Simulation summary

MACE-MPA-0 (machine-learned potential) run on HfTaMn2 [P4/mmm, #123], zirconium substitutional on hafnium, 1 in 8 finished: substitutional energy = 0.3 eV
DFT (r2SCAN) run on Mg2Pd [I4/mcm], (101) surface, 4.2 Å film finished: avg. NN distance rNN = 2.605 Å, z_max − z_min of the slab's atomic positions = 2.665 Å, smallest interatomic separation = 2.580 Å
AM05 run on CsRbCdHgSb2 [P3m1, #156], neutral hydrogen interstitial, 24-atom cell finished: calculated energy of the lowest unoccupied state relative to the highest occupied state = 0.000 eV
DFT (PBEsol) run on IrNi2AgO6 [R3] (remark: doubtful) finished: E_form = -0.6 eV per atom
DFT (PBEsol) run on HgZn2S2Se [R3m, #160], neutral sulfur self-interstitial, 24-atom cell finished: calculated max. energy gap near EF = 0.572 eV, calculated energy of the lowest unoccupied state relative to the highest occupied state = 0.000 eV
DFT (r2SCAN) run on Cr2Mn3Al [P4/mmm, #123] finished: mean atomic volume = 11 Å³/atom
DFT (LDA) run on LiH3NI [P2_1, #4], neutral hydrogen monovacancy (site 2 of 3), 48-atom cell finished: calculated max. energy gap near EF = 3.115 eV, calculated energy of the lowest unoccupied state relative to the highest occupied state = 0.777 eV
DFT (PBEsol) run on Nb6Mo5Co [Immm], (001) surface, 6.7 Å film finished: surface energy γ = 3.0 J/m²
DFT (PBEsol) run on HfZrSn [Pnma], neutral Sn vacancy, 24-atom cell finished: DOS within ~0.4 eV of EF = 0.944 states/eV per atom
DD-PBE0 run on Ca3MnNiO6 [R-3c, #167] (remark: not the ground state) finished: calculated max. energy gap near EF = 3.767 eV, calculated energy of the lowest unoccupied state relative to the highest occupied state = 3.767 eV, largest single-site spin moment (m_max) = 2.634 Bohr magnetons; vs measured: ordered moment = 2.2 μB (for Mn, neutron powder diffraction)
DFT (PBEsol) run on aluminum (Al) [Fm-3m, #225] finished: DOS within ~0.2 eV of EF = 0.410 states/eV per atom, average electron speed at the Fermi level = 14.27 10⁵ m/s
r²SCAN+rVV10 run on RbAgF3 [I4/mcm, #140], oxygen substitutional on fluorine (site 2 of 2), 16.7% O finished: DOS within ~0.4 eV of EF = 0.320 states/eV per atom